According to DFT-r2SCAN, trigonal Ga₃Ge₂RuSc₃ in P31m has a cell parameter a of 6.665 Å and a cell parameter along the c axis of 4.061 Å.
At the DFT-r2SCAN level, Ge(P) (site 1 of 3) in monoclinic ordered In₀.₆Ga₀.₄P in C2 (substitution level 1/15) shows a cell parameter a of 12.80 Å, a unit-cell parameter b of 5.717 Å, a cell parameter along the c axis of 9.058 Å, a doped-site bond distance d_avg, averaged over the 4 nearest neighbours of 2.509 Å and a volumetric strain based on volume per atom of 0.866 %.
At the DFT-r2SCAN level, trigonal AgCo in P-3m1 shows a cell parameter a of 2.713 Å, a cell parameter along the c axis of 8.889 Å, a mass per unit volume of 9.776 g/cm^3, a mean nearest-neighbour distance of 2.544 Å and a shortest interatomic distance d_min of 2.376 Å.
At the DFT-r2SCAN level, trigonal Ga₃InP₃Sb in P3m1 shows a cell parameter a of 4.045 Å, a cell parameter along the c axis of 13.37 Å, a mass per unit volume of 4.722 g/cm^3, a mean nearest-neighbour distance of 2.428 Å and a shortest interatomic distance d_min of 2.346 Å.
According to DFT-r2SCAN, Bi(Pb) (site 2 of 3) in monoclinic MgPb₃S₅Sn in Cm (substitution level 1/9) has a cell parameter a of 14.12 Å, a unit-cell parameter b of 3.968 Å, a cell parameter along the c axis of 10.38 Å, a doped-site bond distance d_avg, averaged over the 6 nearest neighbours of 2.885 Å and a volumetric strain based on volume per atom of 0.043 %.
At the DFT-r2SCAN level, monoclinic Al₃N₂P in Cm shows a cell parameter a of 12.46 Å, a unit-cell parameter b of 3.339 Å and a cell parameter along the c axis of 7.971 Å.
At the DFT-HSE06 level, N(O) in trigonal BaIO₆Tl in P312 (substitution level 1/18) shows a cell parameter a of 5.559 Å, a cell parameter along the c axis of 5.639 Å, a mean shortest interatomic distance from the doping site of 2.016 Å and a volumetric strain based on volume per atom of 0.928 %.
According to DFT-r2SCAN, Sc(Te) in a sheet of As₂SeTe₂ (substitution level 1/24) (remark: doubtful: the cells may differ in a second way, such as a distortion that only some of them made, so their differences needn't come from the stated change) has a cell parameter a of 3.991 Å, a geometric thickness (center to center of the outermost atoms) of 7.151 Å and an areal strain based on area per atom of 1.348 %.
According to r2SCAN+rVV10, Be(Te) in hexagonal gallium monotelluride in P6₃/mmc (6.25% Be doping) has a cell parameter a of 4.059 Å, a cell parameter along the c axis of 16.76 Å, a doped-site bond distance d_avg, averaged over the 3 nearest neighbours of 2.312 Å and a volumetric strain based on volume per atom of -1.787 %.
According to DFT-HSE06, monoclinic BiLuO₄ in C2/c has a cell parameter a of 7.174 Å, a unit-cell parameter b of 11.01 Å and a cell parameter along the c axis of 5.184 Å.
At the DFT-r2SCAN level, Ag(Rh) in hexagonal B₂Bi₂Rh₆Sn₃ in P-62m (substitution level 1/12) shows a cell parameter a of 6.726 Å, a cell parameter along the c axis of 5.701 Å, a doped-site bond distance d_avg, averaged over the 2 nearest neighbours of 2.389 Å and a volumetric strain based on volume per atom of 1.998 %.
According to DFT-r2SCAN, hexagonal Ge₃RuSr in P6₃/mmc has a cell parameter a of 6.159 Å, a cell parameter along the c axis of 5.904 Å, a mass per unit volume of 6.963 g/cm^3, a mean nearest-neighbour distance of 2.642 Å and a shortest interatomic distance d_min of 2.530 Å.
At the DFT-r2SCAN level, rhombohedral CP₃Se₃Y₈ in R-3m shows a cell parameter a of 7.936 Å and a cell parameter along the c axis of 19.86 Å.
According to DFT-r2SCAN, Pd(In) in cubic indium(II) telluride in Fm-3m (substitution level 1/27) has a cell parameter a of 6.205 Å, a doped-site bond distance d_avg, averaged over the 6 nearest neighbours of 2.888 Å and a volumetric strain based on volume per atom of -1.576 %.
At the DFT-r2SCAN level, orthorhombic Ga₂Ta₃Zr in Fmm2 shows a cell parameter a of 5.166 Å, a unit-cell parameter b of 9.071 Å, a cell parameter along the c axis of 8.953 Å, a mass per unit volume of 12.25 g/cm^3, a mean nearest-neighbour distance of 2.679 Å and a shortest interatomic distance d_min of 2.583 Å.
According to DFT-r2SCAN, cubic NbNi₅ in F-43m has a cell parameter a of 6.529 Å.
At the DFT-r2SCAN level, F(N) (site 3 of 3) in trigonal C₃N₃NbTi₅ in P3m1 (substitution level 1/12) shows a cell parameter a of 3.051 Å, a cell parameter along the c axis of 15.03 Å, a doped-site bond distance d_avg, averaged over the 6 nearest neighbours of 2.303 Å and a volumetric strain based on volume per atom of 0.846 %.
At the DFT-r2SCAN level, Hg(In) in rhombohedral InY₄Zn₃ in R-3m (substitution level 1/4) shows a cell parameter a of 5.106 Å, a cell parameter along the c axis of 25.09 Å, a doped-site bond distance d_avg, averaged over the 14 nearest neighbours of 3.365 Å and a volumetric strain based on volume per atom of -0.294 %.
According to DFT-PBEsol, orthorhombic AsPSr₂Zn in Cmc2₁ has a cell parameter a of 4.216 Å, a unit-cell parameter b of 15.97 Å, a cell parameter along the c axis of 7.529 Å, a mass per unit volume of 4.540 g/cm^3, a mean nearest-neighbour distance of 2.700 Å and a shortest interatomic distance d_min of 2.453 Å.
According to DFT-r2SCAN, Hf(Nb) (next to 1 C and 4 N) in trigonal AlCNNb in P3m1 (substitution level 1/12) has a cell parameter a of 3.479 Å, a cell parameter along the c axis of 13.99 Å, a doped-site bond distance d_avg, averaged over the 5 nearest neighbours of 2.131 Å and a volumetric strain based on volume per atom of 0.552 %.
At the r2SCAN+D3(BJ) level, I(Se) (next to 3 Hf) in trigonal Hf₂S₄Se₂Zr in P3m1 (substitution level 1/8) shows a cell parameter a of 3.680 Å, a cell parameter along the c axis of 18.14 Å, a doped-site bond distance d_avg, averaged over the 3 nearest neighbours of 2.937 Å and a volumetric strain based on volume per atom of 0.952 %.
At the DFT-r2SCAN level, Ga substituting for In in Y4Ru3In in P4/mmm (1 in 4) shows a cell parameter a of 4.873 Å, a cell parameter along the c axis of 7.074 Å, a doped-site bond distance d_avg, averaged over the 14 nearest neighbours of 3.224 Å and a volumetric strain based on volume per atom of -1.015 %.
At the r2SCAN+rVV10 level, Hf(Sn) in 4H-stannic sulfide in P6₃mc (12.5% Hf doping) shows a cell parameter a of 3.661 Å, a cell parameter along the c axis of 11.95 Å, a doped-site bond distance d_avg, averaged over the 6 nearest neighbours of 2.565 Å and a volumetric strain based on volume per atom of 0.057 %.
According to DFT-r2SCAN, Ge substituting for As in Sr5BiAs2 in Fmmm (1 in 8) has a cell parameter a of 12.16 Å, a unit-cell parameter b of 12.22 Å, a cell parameter along the c axis of 14.88 Å, a doped-site bond distance d_avg, averaged over the 8 nearest neighbours of 3.215 Å and a volumetric strain based on volume per atom of 0.260 %.
At the DFT-r2SCAN level, rhombohedral F₆PdSn in R-3 shows a cell parameter a of 5.276 Å and a cell parameter along the c axis of 14.57 Å. In the lab, it shows c = 14.64 Å (LiSbF6 type).
According to DFT-r2SCAN, triclinic C₃GeSi₁₂ in P1 has a cell parameter a of 3.519 Å, a unit-cell parameter b of 6.237 Å and a cell parameter along the c axis of 12.22 Å.
According to DFT-r2SCAN, Te(S) in tetragonal Ag₂CaGaS₄ in I-42m (substitution level 1/16) has a cell parameter a of 6.937 Å, a cell parameter along the c axis of 7.147 Å, a doped-site bond distance d_avg, averaged over the 3 nearest neighbours of 2.696 Å and a volumetric strain based on volume per atom of 2.860 %.
At the DFT-r2SCAN level, a 2D sheet of manganese disulphide shows a cell parameter a of 3.365 Å and a geometric thickness (center to center of the outermost atoms) of 2.612 Å.
At the DFT-r2SCAN level, SrCaMnO4 in I4mm shows a cell parameter a of 3.734 Å and a cell parameter along the c axis of 12.17 Å.
According to DFT-r2SCAN, Y3Ru3Ga8 in C2/m has a cell parameter a of 13.17 Å, a unit-cell parameter b of 9.674 Å and a cell parameter along the c axis of 4.165 Å.
At the DFT-PBEsol level, zeta′-Au₅Sn shows a cell parameter a of 5.099 Å and a cell parameter along the c axis of 14.29 Å. Experimentally, Au5Sn (R32) has a = 5.092, c = 14.333 Å (diffraction).
According to DFT-r2SCAN, tetragonal MnNNi₂Pt in P4/mmm has a cell parameter a of 3.808 Å and a cell parameter along the c axis of 7.753 Å.